Q: What does r2SCAN meta-GGA give for monoclinic MnGe$_3$SSe$_3$ [Cm, No. 8] (remark: not the ground state)?
A: The theoretical energy gap is 0.57 eV.

Task: estimate the DFT (PBEsol) result for trigonal RbLiMoO$_4$ [P31c, No. 159] ((0001)-plane biaxial strain: -0.5%) (remark: doubtful).
Answer: reciprocal of the direction-averaged inverse hole effective mass 3.638 m_e

Q: What does HSE06 hybrid DFT give for SrPbW2Se8 [I-4]?
A: The theoretical energy gap is 1.24 eV.

Q: What does DFT (PBEsol) give for orthorhombic Au$_4$AgGa [Cmmm, No. 65]?
A: The formation energy is -0.07 eV/atom.

Q: What does r2SCAN meta-GGA give for rhombohedral Na$_2$LiWO$_3$F$_3$ [R3, No. 146]?
A: The formation energy is -2.75 eV/atom.

Q: What does DFT (PBEsol) give for monoclinic CaSbO$_3$ [C2/m, No. 12] (at the lattice parameters of SrSbO$_3$)?
A: The bulk modulus B$_0$ is 107 GPa.

Task: estimate the BLYP result for rhombohedral AgAu$_8$In$_3$ [R3m, No. 160].
Answer: average DOS within approximately ±0.4 eV of the Fermi level 0.406 states/eV per atom

Q: What does MS1 give for MgLi2SnS4 [I-42m]?
A: The theoretical energy gap is 2.87 eV.

Experimentally, ZrO2 (Fm-3m) has a band gap of 5.8 eV (cubic fluorite, indirect).
Task: estimate the r2SCAN meta-GGA result for cubic ZrO2 [Fm-3m].
Answer: theoretical energy gap 3.89 eV

Q: What does MACE-MPA-0+D3(BJ) (machine-learned potential) give for monoclinic Cd$_2$Hg$_3$ZnS$_6$ [Cm, No. 8]?
A: The formation energy is -0.46 eV/atom.

Task: estimate the HSE06 hybrid DFT result for SnMoSe3Te [Pm].
Answer: average DOS within approximately ±0.2 eV of the Fermi level 0.286 states/eV per atom

Q: What does r²SCAN+D3(BJ) give for orthorhombic UO$_2$Br [Cmcm, No. 63] (+2.4% strain along [100], no Poisson relaxation)?
A: The maximum site-projected spin moment is 0.887 μB, the E$_{strained}$ − E$_{unstrained}$ is 13.10 meV per atom and the axial stress under uniaxial loading (tensile positive) is 8.133 GPa.

Q: What does r²SCAN+D3(BJ) give for monoclinic CI$_3$F$_3$Si [C2/m, No. 12] (under an applied pressure of 4.5 GPa)?
A: The average volume per atom is 22.3 A^3/atom.

Task: estimate the DFT (PBEsol) result for orthorhombic MgPb$_2$SeTe$_2$ [Immm, No. 71].
Answer: volumetric mass density 7.244 g/cc, average nearest-neighbour interatomic distance 2.955 Å, a-axis lattice constant 4.308 Å, lattice parameter b 6.311 Å, unit-cell edge length c 13.03 Å and mean bond length between the Pb site and its 6 nearest neighbours 3.139 Å

In the lab, Ag2CO3 (P21/m) shows an optical gap of 2.36 eV (from a Tauc plot for an indirect gap, at an unstated temperature, by diffuse reflectance, on a powder).
Q: What does HSE06 hybrid DFT give for monoclinic Ag$_2$CO$_3$ (uniaxially strained by +2% along [001])?
A: The theoretical energy gap is 2.10 eV.

Q: What does DFT (PBEsol) give for Cr4FeCoAl6 [Amm2] (remark: not the ground state)?
A: The average volume per atom is 12.8 A^3/atom.

Q: What does DFT-LDA give for Rh5Al3 [Cmmm]?
A: The average DOS within approximately ±0.2 eV of the Fermi level is 0.660 states/eV per atom.

Q: What does HSE06 hybrid DFT give for cubic LaCu$_5$ [F$\bar{4}$3m, No. 216] (at the lattice parameters of LaAg$_5$)?
A: The average DOS within approximately ±0.2 eV of the Fermi level is 0.648 states/eV per atom.

Q: What does mBEEF give for trigonal TaMoSi$_2$C$_4$ [P3m1, No. 156]?
A: The theoretical energy gap is 0.00 eV.

Q: What does MS-PBEl give for hexagonal TiCrB$_4$ [P6/mmm, No. 191]?
A: The average volume per atom is 8.0 A^3/atom.

Q: What does r2SCAN meta-GGA give for orthorhombic GeSi$_6$C [Amm2, No. 38] (uniaxially strained by +0.75% along [001])?
A: The longest Ge bond length in the first coordination shell is 2.369 Å and the mean transverse strain ε$_{trans}$ is -0.194 %.

Task: estimate the PBEsol+D3 result for trigonal Mg$_4$BC [P3m1, No. 156].
Answer: average DOS within approximately ±0.4 eV of the Fermi level 0.287 states/eV per atom

Task: estimate the PET-MAD-S 1.6 (machine-learned potential) result for rhombohedral HgPb$_3$Se$_2$Te$_2$ [R3m, No. 160].
Answer: average volume per atom 30.8 A^3/atom

Task: estimate the r2SCAN meta-GGA result for tetragonal CrZn$_3$ [I4/mmm, No. 139].
Answer: volumetric mass density 7.235 g/cc, average nearest-neighbour interatomic distance 2.675 Å, a-axis lattice constant 3.874 Å, unit-cell edge length c 15.18 Å and mean bond length between the Zn site and its 12 nearest neighbours 2.721 Å

Q: What does HSE06 hybrid DFT give for tetragonal CoPd$_2$Zn [P4mm, No. 99] ((001)-plane biaxial strain: +1.5%)?
A: The theoretical energy gap is 0.00 eV.

Q: What does r²SCAN+D3(BJ) give for Nb2MoTe6 [C2/m] (+0.5% biaxial strain in the (100) plane)?
A: The average volume per atom is 26.8 A^3/atom.

Q: What does optB88-vdW give for Hf$_2$AlC MAX phase?
A: The lowest q = 0 optical phonon frequency ν$_{opt}$ (minus sign if imaginary) is 63.22 1/cm.

Task: estimate the DFT (PBEsol) result for hexagonal Mn$_3$As [P6$_3$22, No. 182] (remark: not the ground state).
Answer: average DOS within approximately ±0.2 eV of the Fermi level 0.978 states/eV per atom, degree of spin polarisation around E$_F$ 28.39 % and maximum site-projected spin moment 1.877 μB

Task: estimate the r2SCAN meta-GGA result for tetragonal W$_2$IrPtNi$_2$ [P4mm, No. 99].
Answer: formation energy 0.00 eV/atom

Q: What does vdW-DF2 give for rhombohedral TiSe$_2$ [R$\bar{3}$m, No. 166]?
A: The C13 is 9.04 GPa, the C33 is 31.16 GPa, the C44 is 2.00 GPa and the Poisson's ratio from the Hill-averaged bulk and shear moduli is 0.316.

Q: What does TM give for tetragonal CrPt$_4$Ni$_3$ [I4/mmm, No. 139] (uniaxially strained by -2.4% along [001])?
A: The theoretical energy gap is 0.00 eV.

Task: estimate the DFT-LDA result for HfSi4C3Ge2 [Imm2].
Answer: average DOS within approximately ±0.2 eV of the Fermi level 0.240 states/eV per atom